At the PET-OMat-S (machine-learned potential) level, Zr3Ru6SnGe2 (space group Immm, orthorhombic) shows a cell volume per atom of 16.0 A^3/atom.
At the PET-MAD-S 1.6 (machine-learned potential) level, In3BSbPAs2 (space group Cm) shows a cell volume per atom of 24.9 A^3/atom.
At the SevenNet-l3i5 (machine-learned potential) level, MgHfN2 (space group R-3m) (at 2.5 GPa) shows a cell volume per atom of 11.2 A^3/atom.
According to GGA-PBEsol, LiAgAl2Te4 (space group I-42m) has a cell volume per atom of 29.4 A^3/atom.
At the GFN1-xTB (tight binding) level, Al5As4Sb (space group I-4) shows a cell volume per atom of 22.3 A^3/atom.
At the LDA level, HfZn2Ge (space group P4/mmm, tetragonal) shows a cell volume per atom of 15.3 A^3/atom.
According to MS2, Sr2SeH2 (space group I4/mmm) has a cell volume per atom of 20.3 A^3/atom.
Experimentally, FeSe2 (Pnnm) has a volume of 16.52 Å³/atom (198 K, diffraction). At the r²SCAN level, ferroselite (FeSe2) shows a cell volume per atom of 16.4 A^3/atom.
As measured, unstrained BiVO4 (Pbcn) has a volume of 13.51 Å³/atom (diffraction). According to r²SCAN, tetragonal scheelite BiVO4 (space group I41/a) (+3% biaxial strain in the (110) plane) has a cell volume per atom of 13.2 A^3/atom.
At the LDA level, LaHg3Al (space group I4mm, tetragonal) (-1% biaxial strain in the (001) plane) shows a cell volume per atom of 22.7 A^3/atom.
At the PET-MAD-S 1.6 (machine-learned potential) level, KAgZrF6 (space group P312, trigonal) shows a cell volume per atom of 18.4 A^3/atom.
At the HSE level, Mg3HgTe4 (space group P-43m, cubic) shows a cell volume per atom of 34.1 A^3/atom.
At the PET-OMAD-S (machine-learned potential) level, MgSi2 (space group R-3m, rhombohedral) shows a cell volume per atom of 18.8 A^3/atom.
At the B3PW91 level, CuMg2AlS4 (space group I-4, tetragonal) shows a cell volume per atom of 20.7 A^3/atom.
According to HSE, MgCu2GeSe4 (space group I-42m, tetragonal) (+1.5% uniaxial strain along [001]) has a cell volume per atom of 22.9 A^3/atom.
According to PET-OMat-S (machine-learned potential), In6N5As (space group P31m, trigonal) has a cell volume per atom of 17.8 A^3/atom.
At the GGA-PBEsol level, La2Pt4ZnAg3 (space group C222) (-2% biaxial strain in the (100) plane) shows a cell volume per atom of 19.5 A^3/atom.
At the HSE level, Rh3AgGa2 (space group P4/mmm, tetragonal) shows a cell volume per atom of 14.2 A^3/atom.
Measurements on unstrained MoP (P-6m2) find a volume of 14.35 Å³/atom (diffraction). At the HSE level, MoP (space group P-6m2, hexagonal) (+1.5% biaxial strain in the (11-20) plane) shows a cell volume per atom of 14.4 A^3/atom.
According to PET-OMAD-S (machine-learned potential), Lu5C (space group R-3m, rhombohedral) has a cell volume per atom of 23.5 A^3/atom.
At the LDA level, CsRbBr2F2 (space group I4mm, tetragonal) shows a cell volume per atom of 26.5 A^3/atom.
According to HSE, Nb2V4N3 (space group C2, monoclinic) has a cell volume per atom of 11.2 A^3/atom.
At the LDA level, Tl3OI (space group Pm-3m, cubic) shows a cell volume per atom of 27.6 A^3/atom.
At the rVV10 level, ZrTiTe4Br4 (space group C2, monoclinic) shows a cell volume per atom of 30.4 A^3/atom.
According to TM, Nb2WCN2 (space group Pm, monoclinic) has a cell volume per atom of 10.7 A^3/atom.
At the GGA-PBEsol level, RbLiSe (space group P4/nmm, tetragonal) shows a cell volume per atom of 25.7 A^3/atom.
At the SCAN+rVV10 level, wurtzite BeS (space group P63mc, hexagonal) (at 4.5 GPa) shows a cell volume per atom of 13.7 A^3/atom.
At the r²SCAN level, YAlV2O8 (space group I-4, tetragonal) shows a cell volume per atom of 10.5 A^3/atom.
At the HSE level, CdGaAlSSe3 (space group P1, triclinic) (-2% biaxial strain in the (001) plane) shows a cell volume per atom of 25.0 A^3/atom.
At the HISS+SOC level, Ta2NbW3 (space group Cmmm) shows a cell volume per atom of 16.7 A^3/atom.
At the rSCAN level, CuNi4Al5 (space group P4/mmm, tetragonal) shows a cell volume per atom of 11.9 A^3/atom.
According to HSE, Pb2AlTaO6 (space group Fm-3m) has a cell volume per atom of 12.0 A^3/atom.